Computed values

formula; space group; system; expt.; functional; remark; result
Cs2BaHfS4; P-3m1, trigonal; point defect K_Ba, 1 out of 4; -; SevenNet-l3i5 (machine-learned potential); -; substitution energy E_sub 2.94 eV
Pt2Al3; P-3m1; Ni substituting for Pt, 1 in 12; -; PBEsol; -; density of states within about 0.4 eV of the Fermi energy 0.197 states/eV per atom
CuMgS2(100) surface; C2/m, monoclinic; thickness t = 10.0 Å; -; PBEsol; -; "average distance from each atom to its closest neighbor 2.353 Å; film thickness t from the outermost nuclear positions 8.605 Å; shortest interatomic distance 2.294 Å"
GaAl3B2As4P2; Cm; -; -; r2SCAN+rVV10; doubtful: it includes the strain energy of another functional's geometry; enthalpy of formation -0.29 eV/atom
ordered Cd0.5Zn0.5O; P3m1, trigonal; neutral point defect Cd_Zn (site 2 of 2), 32-atom cell, μi = μi(pure element); -; PBEsol; -; formation energy E_f 0.87 eV
Mg3Zn5S8; Pm; -; -; PBE0; -; "calculated largest eigenvalue gap in the neighborhood of the Fermi level 4.303 eV; calculated gap between the highest occupied and lowest unoccupied levels 4.303 eV"
Mo3CrN4; P-3m1, trigonal; -; -; PBEsol; -; "elastic stiffness c33 813.2 GPa; elastic stiffness c44 238.1 GPa; Poisson's ratio (Voigt–Reuss–Hill average) 0.244; polycrystalline longitudinal sound velocity 8.872 km s⁻¹; transverse elastic wave velocity in the polycrystal 5.161 km s⁻¹; ΘD (elastic) 808.6 K"
3R-WS2; R3m; sheet, 1 layer; -; rev-vdW-DF2; -; cleavage energy 0.39 J/m^2
In5PAs4; R3m; (11-20) surface, 8.6 Å film; -; PBEsol; -; calculated minimum direct energy gap 0.918 eV
CaBe2Ge2; P4/nmm, tetragonal; -; -; PW91; doubtful: it includes the strain energy of another functional's geometry; enthalpy of formation -0.28 eV/atom
SnGe2Si3N8; Pm, monoclinic; -; -; B3LYP; -; "calculated largest eigenvalue gap in the neighborhood of the Fermi level 4.287 eV; calculated gap between the highest occupied and lowest unoccupied levels 4.287 eV"
TiS2; P-3m1; neutral Ti vacancy, 27-atom cell, S-rich; -; PBE+D3(BJ); -; formation energy E_f 3.08 eV
GeBi2Te4; R-3m, rhombohedral; sheet, 2 layers thick; bulk GeBi2Te4 (trigonal, R-3m): band gap = 0.19 eV; LDA (VWN); -; calculated bandgap 0.60 eV
MoSn2S6; R-3, rhombohedral; sheet, layer number N = 1; -; rev-vdW-DF2; -; work function 6.23 eV
TiO2(B); -; (110) facet, thickness t = 3.6 Å; -; PBE; -; "average distance from each atom to its closest neighbor 1.820 Å; film thickness t from the outermost nuclear positions 2.937 Å; shortest interatomic distance 1.787 Å"
RuIr6; C2/m; (100) surface, 4.2 Å film; -; PBEsol; -; "average distance from each atom to its closest neighbor 2.561 Å; film thickness t from the outermost nuclear positions 3.280 Å; shortest interatomic distance 2.542 Å"
MgCdZn2Te4(010) surface; Cm, monoclinic; thickness t = 6.6 Å; -; LDA; -; electron affinity (EA) 3.79 eV
delta-GaSe; -; sheet, 4 layers thick; GaSe (phase not stated): electron affinity = 3.35 eV; r2SCAN+D4; -; electron affinity (EA) 3.92 eV
chalcopyrite CuInSe2; I-42d; (110) surface, 8.2 Å film; -; PBEsol; -; surface energy 0.41 J/m^2
Pb3SSe2; P-3m1; (11-20) surface, 8.7 Å film; -; PBE; -; surface energy 0.25 J/m^2
FeNi2ZnAl2; Pm, monoclinic; -; -; MACE-MPA-0 (machine-learned potential); -; enthalpy of formation -0.40 eV/atom
hexagonal VSi2; -; -; volume = 12.82 Å³/atom (diffraction); CHGNet 0.3.0 (machine-learned potential); -; volume per atom 12.7 A^3/atom
InGaAl2O6; R3, rhombohedral; neutral point defect In_Al (site 1 of 2), supercell of 40 atoms; -; PBEsol+D3; -; "calculated largest eigenvalue gap in the neighborhood of the Fermi level 2.720 eV; calculated gap between the highest occupied and lowest unoccupied levels 2.720 eV"
BaSr2Ti3O9; P4/mmm, tetragonal; neutral point defect V_Sr, 30-atom cell, μi = μi(pure element); -; SevenNet-l3i5 (machine-learned potential); doubtful: the cell's symmetry or starting geometry may have kept it from a lower structure; formation energy E_f 8.45 eV